Task: estimate the DFT-r2SCAN result for Sr2MgB2S6 [C2/m].
Answer: density 2.951 g/cm^3, mean nearest-neighbor separation 2.101 Å, cell parameter a 11.11 Å, lattice constant b 6.367 Å, unit-cell parameter c 7.459 Å and angle β between the conventional lattice vectors a and c 118.1 degrees

Task: estimate the DFT-r2SCAN result for hexagonal LiSrP [P-6m2, #187] (+2.4% (11-20) biaxial strain).
Answer: elastic strain energy 8.292 meV/atom and average in-plane stress (σxx + σyy)/2 (tensile > 0) 2.330 GPa

Task: estimate the EAM (force field) result for L12 ZrPt3 [Pm-3m, #221] (+1.5% (001) biaxial strain, out-of-plane dimension fixed) (remark: without LO-TO splitting).
Answer: ω_max(Γ) 168 cm^-1

Task: estimate the DFT-r2SCAN result for hafnon (HfSiO4) (remark: without LO-TO splitting).
Answer: ω_max(Γ) 1032 cm^-1
When it is measured, the highest zone-centre phonon is 1018 cm⁻¹ (Raman spectroscopy).

Task: estimate the OFR2 result for In3Se [R-3m].
Answer: average DOS within approximately ±0.2 eV of the Fermi level 0.371 states/eV per atom and mean Fermi speed 8.786 10⁵ m/s

Task: estimate the DFT-PBEsol result for trigonal NaInW2O8 [P-3m1, #164].
Answer: mean atomic volume 16.0 Å^3/atom
Experimentally, NaInW2O8 (P2/c) has a volume of 12.27 Å³/atom (diffraction).

Q: What does PET-MAD-S 1.6 (machine-learned potential) give for orthorhombic HfZrB4 [Pmma, #51] (superlattice with 2/2 periodicity)?
A: The isotropic shear modulus μ (Hill approximation) is 202.8 GPa, the VRH Young's modulus is 450.6 GPa, the Poisson's ratio (Hill) is 0.111, the polycrystalline longitudinal sound velocity is 7.328 km/s, the polycrystalline transverse sound velocity is 4.847 km/s and the Debye temperature ΘD from the average sound velocity is 732.1 K.
Measurements on HfZrB4 (alloy, P6/mmm) find a Young's modulus of 528.2 GPa (98% dense, micro-indentation).

Q: What does DFT-PBEsol give for rhombohedral Ba2LaSbO6 [R-3, #148]?
A: The static dielectric constant κ is 24.0.
Experimentally, it has a static permittivity of 15.8 (polycrystal, resonant modes of a filled microwave cavity).

Task: estimate the r2SCAN+SOC result for A15 Nb3Ir (+1% (001) biaxial strain).
Answer: average DOS within approximately ±0.2 eV of the Fermi level 0.570 states/eV per atom, elastic strain energy 5.215 meV/atom and average in-plane stress (σxx + σyy)/2 (tensile > 0) 4.828 GPa

Task: estimate the DFT-r2SCAN result for AuIn2Pd2Sb [R-3m].
Answer: ρ0λ along c 12.04 10⁻¹⁶ Ω m²

Q: What does MACE-MPA-0 (machine-learned potential) give for rhombohedral CdTlAs3O6 [R3, #146]?
A: The formation energy per atom is -1.23 eV/atom.

Q: What does DFT-PBEsol give for orthorhombic In2Ga2As3Sb [Cmm2, #35]?
A: The mean atomic volume is 26.8 Å^3/atom.

Q: What does DFT-HSE06 give for orthorhombic Ta3Ge2Si4 [C222, #21]?
A: The mean atomic volume is 14.9 Å^3/atom.

Q: What does HSE06+D3(BJ) give for hexagonal ZrTe2 [P63mc, #186]?
A: The mean atomic volume is 28.5 Å^3/atom.

Task: estimate the G0W0+BSE result for monoclinic Y2Ge2O7 [C2/m, #12].
Answer: BSE refractive index at 589 nm 1.870
As measured, Y2Ge2O7 (P41212) has a refractive index of 1.84.

Task: estimate the DFT-HSE06 result for tetragonal Ba2TaO4 [I4/mmm, #139] (at a pressure of 6 GPa) (remark: without LO-TO splitting).
Answer: ω_max(Γ) 596 cm^-1

Q: What does r2SCAN+D3(BJ) give for rhombohedral HfSeH2 [R-3m, #166] (-1% (0001) biaxial strain)?
A: The mean atomic volume is 12.5 Å^3/atom.

Q: What does DFT-HSE06 give for cubic CdLa3O [Pm-3m, #221] (uniaxial strain ε = +2% along [110])?
A: The min. optical phonon freq. at Γ (imag. as negative) is 71.62 cm^-1.

Q: What does MS2 give for tetragonal PdCu2Ag [P4/mmm, #123] (lattice parameters set to PdCu2In values)?
A: The theoretical bandgap is 0.00 eV.

Task: estimate the rSCAN result for CdGa2SiN4 [I-42m] (at 10 GPa).
Answer: theoretical min. direct gap 2.684 eV

Q: What does evGW@r2SCAN give for wurtzite CdSe (ε = +2% along [1-100], all other strain components zero)?
A: The theoretical min. direct gap is 1.569 eV.
When unstrained CdSe (P63mc) is measured, the band gap is 1.7 eV (300 K).

Task: estimate the PET-OMat-S+D3(BJ) (machine-learned potential) result for monoclinic Y2H2SeS3 [Pm, #6] (uniaxial strain ε = -1.5% along [010]) (remark: without LO-TO splitting).
Answer: ω_max(Γ) 2565 cm^-1

Q: What does PET-OMAD-S (machine-learned potential) give for Cu2ZnSnSe4 [I-42m] (-2.4% uniaxial strain along [110])?
A: The min. optical phonon freq. at Γ (imag. as negative) is 57.73 cm^-1.

Q: What does PET-OMAD-S (machine-learned potential) give for Zn3Al [I4/mmm]?
A: The C11 is 152.9 GPa, the C12 is 66.85 GPa, the C13 is 61.54 GPa, the C33 is 156.8 GPa and the C44 is -2.59 GPa.